tetragonal SiS2 [I-42d], -0.8% biaxial strain in the (001) plane; revPBE+D3(BJ) (remark: doubtful: it relaxed to a cell whose proportions differ from the given one's by over 8%; without LO-TO splitting); highest optical phonon frequency at Γ 553 1/cm [experiment: unstrained SiS2 (bulk chain structure of edge-sharing tetrahedra, Ibam): highest zone-centre phonon 630 cm⁻¹ (Raman)]
SnCuO2 [P4mm, #99]; DFT (LDA); V/N 14.6 Å^3/atom
TiSrO2Se [Pmm2, #25]; DFT (LDA) (remark: doubtful); me* 0.43 m_e
zinc-blende BP [F-43m]; r2SCAN+D3(BJ)-ATM; static εr 8.8 [experiment: static permittivity 11 (zincblende, 300 K)]
ZrS2 (zirconium disulfide) [P-3m1, #164], (0001) in-plane biaxial strain of -0.75%; PBE+D3(BJ); static εr 37.1 [experiment: unstrained ZrS2 (CdI2 type, P-3m1): static permittivity 34.5 (in the basal plane, 298 K, infrared reflectance)]
TaNb3Sb4 [Pmm2]; DFT-PBE; V/N 21.4 Å^3/atom
ZrTiSi2O8 [I-4m2, #119]; DFT-PBE; calculated minimum direct band gap 2.566 eV
HfGeSi2O8 [I-4m2, #119]; LAK (remark: doubtful: it includes the strain energy of another functional's geometry); formation enthalpy -2.77 eV per atom